GFN1-xTB (tight binding) predicts that a freestanding sheet of ordered ZrSe1.5S0.5 has a calculated band gap of 0.7 eV.
HSE06@PBE predicts that rhombohedral YLa3O6 (R-3) (-3% biaxial strain in the (0001) plane) has a calculated band gap of 5.5 eV.
PBEsol+SOC predicts that hexagonal InAu3 (P-6m2) has a calculated band gap of 0.0 eV.
SCAN gives hexagonal AlNbTiC (P6_3mc) a calculated band gap of 0.0 eV.
DFT-LDA gives rhombohedral NiCoO3 (R-3) a calculated band gap of 0.0 eV.
HSE03 gives a freestanding sheet of Ta2PdS5 (remark: doubtful: the step to a band edge, which was taken from another method's bands, may not hold here) a calculated band gap of 0.0 eV.
LAK gives monoclinic PdNiSi2 (P2_1) (+3% biaxial strain in the (100) plane) a calculated band gap of 0.0 eV.
DFT (PBE) predicts that monoclinic Na4B2O5 (C2/c) has a calculated band gap of 3.7 eV.
PBE+D3(BJ) predicts that orthorhombic AuSe2NbO7 (Cmcm) (on the lattice of AgSe2NbO7) has a calculated band gap of 0.7 eV.
DFT (r2SCAN) gives monoclinic ordered Mg0.5Zn0.5O (C2/m) (at 7.5 GPa) a calculated band gap of 3.2 eV. Experiment gives Mg0.5Zn0.5O (alloy) a band gap of 4.5 eV (film).
PBE+D3(BJ) predicts that rhombohedral ordered Ga0.5Al0.5As0.5Sb0.5 (R3m) (-2% biaxial strain in the (0001) plane) has a calculated band gap of 0.0 eV.
DFT (PBE) predicts that orthorhombic ordered Hf0.5Ti0.5O2 (Pmmm) (-1% biaxial strain in the (001) plane) has a calculated band gap of 1.9 eV. In the lab, Hf0.5Ti0.5O2 (orthorhombic, Pbcn) shows an optical gap of 3.42 eV (film, annealed, indirect allowed transition, XPS Hf:Ti 0.38:0.62, optical absorption).
DFT (PBE) predicts that monoclinic Al3CuHf2 (Cm) (-3% biaxial strain in the (001) plane) has a calculated band gap of 0.0 eV.
DFT (r2SCAN) predicts that 2H-SiC (P63mc) (started as wurtzite) has a calculated band gap of 2.7 eV. As measured, it has a band gap of 3.3 eV (2H, 298 K, indirect, approximate).
DFT (PBE) predicts that monoclinic ordered Sn0.25Ge0.75Se (Pm) has a calculated band gap of 0.6 eV.
AM05 gives tetragonal AlCuAg2 (P4/mmm) (at 16 GPa) a calculated band gap of 0.0 eV.
DFT (r2SCAN) predicts that HfZrNb2O8 (P-4m2) (+3% biaxial strain in the (001) plane) has a calculated band gap of 0.0 eV.
DFT (r2SCAN) gives trigonal MoTiTa2C2 (P3m1) a calculated band gap of 0.0 eV.
DFT (PBEsol) predicts that rhombohedral LaRbS2 (R-3m) (+1.6% uniaxial strain along [0001], other dimensions held) has a calculated band gap of 2.5 eV. As measured, LaRbS2 (R-3m) has a band gap of 3.84 eV (doped, band edge in photoluminescence excitation).
HSE06@PBE predicts that rhombohedral AlGaS3 (R-3c) has a calculated band gap of 2.2 eV.
DFT (PBE) gives hexagonal CdC6 (P6/mmm) (at 6 GPa) a calculated band gap of 0.0 eV.
DFT (PBEsol) predicts that Mn3Ir2Al3 (P-6m2) has a calculated band gap of 0.0 eV.
GW (G₀W₀@PBEsol) predicts that InGa3N4 (P3m1) has a calculated band gap of 1.3 eV. In experiments on In0.25Ga0.75N (alloy, wurtzite, P63mc), the band gap is 2.71 eV (film, spectroscopic ellipsometry).
DFT (PBEsol) gives LaMn2Ge2 (I4/mmm) (-3% biaxial strain in the (001) plane) a calculated band gap of 0.0 eV.